orthorhombic silicon(IV) sulfide, +0.8% biaxial strain in the (001) plane by r2SCAN+D4 => volume per atom 25.0 Å³/atom; vs experiment: unstrained SiS2 (Ibam): volume 24.96 Å³/atom (diffraction)